Computed values

[PBE] HfTaC₂ in R-3m, rhombohedral, (11-20) facet, 8.0 Å film: mean distance to the closest neighbouring atom = 2.176 Å, z_max − z_min of the slab's atomic positions = 6.373 Å, minimum distance between any two atoms = 2.083 Å
[r²SCAN] AgInSn in Amm2, orthorhombic, (010) facet, 6.9 Å film (remark: doubtful: it includes the strain energy of another functional's geometry): surface energy per unit area = 0.53 J/m2
[PET-MAD-S 1.6 (machine-learned potential)] ZrTiGeSi3 in C2, (100) surface, 4.3 Å film: surface energy per unit area = 1.34 J/m2
[r²SCAN] Ti in Fm-3m, (110) surface, 8.6 Å film: density of electronic states g(E) within roughly 0.2 eV on either side of the Fermi level = 1.209 states/eV per atom
[PBEsol] BaCa₂Sb₂ in P-3m1, trigonal, (11-20) facet, 5.1 Å film (remark: doubtful: it includes the strain energy of another functional's geometry): surface energy per unit area = 0.65 J/m2
[HSEsol] MgZnSSe in P3m1, trigonal, (11-20) facet, 6.1 Å film: calculated direct gap E_g,dir = 3.625 eV
[PBEsol] rock-salt LuSe in Fm-3m, (110) surface, 5.9 Å film: density of electronic states g(E) within roughly 0.2 eV on either side of the Fermi level = 0.598 states/eV per atom
[PBEsol+D3(BJ)] LiBiBa₆N₂ in P-6m2, hexagonal (remark: doubtful): density of electronic states g(E) within roughly 0.4 eV on either side of the Fermi level = 0.608 states/eV per atom
[optB88-vdW] TaWMo2 in Fm-3m, (110) surface, 9.0 Å film (remark: doubtful): density of electronic states g(E) within roughly 0.2 eV on either side of the Fermi level = 0.698 states/eV per atom
[PBEsol] ScNbC₂ in R-3m, rhombohedral, (11-20) facet, 4.8 Å film: surface energy per unit area = 3.41 J/m2
[BLYP] B2 AlRu, (110) facet, 4.2 Å film: density of electronic states g(E) within roughly 0.2 eV on either side of the Fermi level = 1.475 states/eV per atom
[MACE-MPA-0 (machine-learned potential)] Co₂PtNi₂ in R3m, rhombohedral, (11-20) facet, 5.1 Å film: surface energy per unit area = 2.17 J/m2
[PBE+D3(BJ)] Mo₃ReS₈ in Pm, monoclinic: calculated electronic band gap = 0.00 eV
[MACE-MPA-0 (machine-learned potential)] IrRhPt₂O₈ in Pmmm, orthorhombic (remark: doubtful: the cell and its end members may not have kept one structure): alloy formation enthalpy from the Pmmm parent compounds RhPtO₄ and IrPtO₄ = -2.656 meV per atom
[PW91] MgZn7O8 in P3m1, P substituting for O (site 7 of 8), 1 in 24: total magnetization of the cell = 1 Bohr magnetons, largest local spin magnetic moment μ_spin = 0.467 Bohr magnetons
[PBE] PbSi₃Ge₄ in P-43m, cubic: Voigt–Reuss–Hill shear modulus = 41.08 GPa, Young's modulus (Voigt–Reuss–Hill average) = 100.3 GPa, maximum zone-centre phonon frequency ω_max of the modelled cell = 362.9 cm-1, alloy formation enthalpy from the F-43m parent compounds SiGe and PbGe = 68.24 meV per atom
[HSE06@PBE] In₃P₂As in Imm2, orthorhombic, (100) facet, 8.3 Å film: CBM depth below vacuum = 3.63 eV
[PBE] PdPtTe2 in P-3m1, neutral N interstitial, 36-atom cell, from the pure elements (remark: doubtful: it includes the strain energy of another functional's geometry): formation energy = 3.27 eV
[SevenNet-0 (machine-learned potential)] CdZnNF in P3m1, trigonal: cell volume per atom = 16.5 A^3/atom
[Stillinger-Weber (force field)] Zn4SeSTe2 in P-42m: alloy formation enthalpy from the P-4m2 parent compounds Zn₂SeTe and Zn₂STe = 1.024 meV per atom
[HSE06] zirconium disulfide, free-standing 2D crystal: CBM depth below vacuum = 5.06 eV
[PBE] molybdenum mononitride, (11-20) thin film, about 7 Å thick, with V for the outermost Mo: total DOS at the Fermi energy = 0.576 states/eV per atom, spin polarization near the Fermi level = 17.80 %, largest local spin magnetic moment μ_spin = 1.013 Bohr magnetons
[PBE] scandia in R-3c, rhombohedral: cell volume per atom = 11.9 A^3/atom [measured: Sc2O3 (Ia-3): volume 11.92 Å³/atom (diffraction)]
[PBE] nickel monosilicide in Pmmn, orthorhombic, (010) facet, 16.3 Å film: density of electronic states g(E) within roughly 0.2 eV on either side of the Fermi level = 0.302 states/eV per atom